{"compound": "trigonal Bi2Li3Sc", "space_group": "P-3m1, no. 164", "method": "DFT (LDA)", "N(E) within ~0.2 eV of EF [states/eV per atom]": 0.170}
{"compound": "orthorhombic Al6IrNiTi4", "space_group": "Imm2, no. 44", "method": "HISS", "average volume per atom [Å^3/atom]": 14.8}
{"compound": "tetragonal BaBiSr", "space_group": "I4/mmm, no. 139", "method": "PET-OMat-S (machine-learned potential)", "polycrystalline shear modulus in the Voigt-Reuss-Hill approximation [GPa]": 15.88, "E_Hill [GPa]": 38.26, "c11 [GPa]": 38.96, "c12 [GPa]": 4.48, "c13 [GPa]": 13.85, "c33 [GPa]": 60.98}
{"compound": "tetragonal CuFeO3SeSr2", "space_group": "P4/nmm, no. 129", "method": "PET-OMat-S (machine-learned potential)", "B0 [GPa]": 85}
{"compound": "hexagonal AlLaNi", "space_group": "P-6m2, no. 187", "method": "MS-PBEl", "formation enthalpy [eV atom⁻¹]": -0.35}
{"compound": "Cr3Si-type Nb3Pt", "system": "-3% biaxial strain in the (110) plane, other dimensions held", "method": "DFT-HSE06", "N(E) within ~0.2 eV of EF [states/eV per atom]": 0.899, "energy relative to the unstrained structure [meV per atom]": 52.38, "average in-plane stress (tensile positive) [GPa]": -17.55}
{"compound": "rhombohedral Cs3F6Sb", "space_group": "R3, no. 146", "system": "on the lattice of Rb3SbF6", "method": "MS-PBEl", "electron band mass [m_0]": 1.33}
{"compound": "tetragonal AgAu2InSb2", "space_group": "P-4m2, no. 115", "method": "SevenNet-0 (machine-learned potential)", "remark": "doubtful: it relaxed to a cell whose proportions differ from the given one's by over 8%; without LO-TO splitting", "highest optical phonon frequency at Γ [cm⁻¹]": 122}
{"compound": "trigonal Ba3OS2", "space_group": "P-3m1, no. 164", "system": "P3m1 order with 17% unlike pairs", "method": "SevenNet-l3i5 (machine-learned potential)", "B0 [GPa]": 46}
{"compound": "Fe2Co", "space_group": "Cmcm", "method": "DFT-PBEsol", "average volume per atom [Å^3/atom]": 11.0}
{"compound": "Ba2TlSbO6", "space_group": "P4/mmm", "system": "P4/mmm order with 33% unlike pairs", "method": "PBE0", "remark": "doubtful: the k-points may have missed a band edge, or a crossing of bands", "computed band gap [eV]": 0.33}
{"compound": "cubic IrTi7", "space_group": "Fm-3m, no. 225", "method": "DFT-HSE06", "computed band gap [eV]": 0.00}
{"compound": "trigonal Ca5O15Sb3Ta", "space_group": "P3m1, no. 156", "method": "MACE-MPA-0 (machine-learned potential)", "lowest ω_opt(Γ) (< 0 if imaginary) [cm⁻¹]": -192.6}
{"compound": "cubic FeNiTiZn", "space_group": "F-43m, no. 216", "method": "PET-OMat-S (machine-learned potential)", "formation enthalpy [eV atom⁻¹]": -0.27}
{"compound": "MnGe", "space_group": "P213", "system": "spins parallel", "method": "AM05", "N(E) within ~0.2 eV of EF [states/eV per atom]": 0.728, "spin polarisation in the vicinity of the Fermi level [%]": 10.44, "max. atomic spin moment ms [μ_B]": 1.867, "measured": "MnGe (P213): ordered moment = 1.81 μB (for Mn, in a model of a helix of constant moment, at 1.8 K, by neutron diffraction, on a powder)"}
{"compound": "skutterudite As12LaOs4", "system": "-2.4% uniaxial strain along [111]", "method": "DFT-PBEsol", "N(E) within ~0.4 eV of EF [states/eV per atom]": 0.542, "energy relative to the unstrained structure [meV per atom]": 6.483, "applied uniaxial stress (σ > 0 for tension) [GPa]": -4.742}
{"compound": "Nd2FeCoO6", "space_group": "P4/mmm", "method": "PET-OMat-S (machine-learned potential)", "B0 [GPa]": 151}
{"compound": "rhombohedral H4In4KP4Rb3", "space_group": "R3m, no. 160", "method": "DFT-HSE06", "crystallographic density Dx [g cm⁻³]": 3.706, "⟨dNN⟩ [Å]": 2.250, "length of lattice vector a [Å]": 8.387, "c-axis length [Å]": 19.48, "⟨d⟩ from the P site to its 3 NNs [Å]": 2.572}
{"compound": "monoclinic Cu2ScSi2Ti", "space_group": "P2_1/m, no. 11", "method": "DFT-r2SCAN", "crystallographic density Dx [g cm⁻³]": 5.239, "⟨dNN⟩ [Å]": 2.465, "length of lattice vector a [Å]": 6.370, "lattice parameter b [Å]": 3.847, "c-axis length [Å]": 7.144, "conventional unit-cell parameter β [degrees]": 91.20}
{"compound": "Ru3CoAgAl4", "space_group": "Fmm2", "method": "DFT-HSE06", "total magnetic moment per atom [Bohr magnetons per atom]": 0.33}
{"compound": "γ-Ni2O4Si", "system": "+1% biaxial strain in the (001) plane", "method": "DFT-PBEsol", "max. atomic spin moment ms [μ_B]": 1.554, "energy relative to the unstrained structure [meV per atom]": 1.962, "average in-plane stress (tensile positive) [GPa]": 3.632, "measured": "unstrained Ni2O4Si (Pnma): ordered moment = 2.08 μB (for Ni, 2 K, neutron powder diffraction)"}
{"compound": "MgCd6ZnS8", "space_group": "P-42m", "system": "at 1 GPa", "method": "DFT-HSE06", "computed minimum direct band gap [eV]": 2.566}
{"compound": "tetragonal Na2Se4SiZn", "space_group": "I-4, no. 82", "method": "PET-OMAD-S+D3(BJ) (machine-learned potential)", "remark": "doubtful: it relaxed to a cell whose proportions differ from the given one's by over 8%", "average volume per atom [Å^3/atom]": 23.6}
{"compound": "monoclinic GeIn4Mg4", "space_group": "Cm, no. 8", "method": "DFT-r2SCAN", "N(E) within ~0.2 eV of EF [states/eV per atom]": 0.376}